How well do first-principles methods describe L12 VCo3?

Lattice constant a: calculated: r²SCAN 3.476 Å; PBEsol 3.466 Å | expt.: 3.564 Å (polycrystal, X-ray diffraction); 3.562 Å (polycrystal, X-ray diffraction)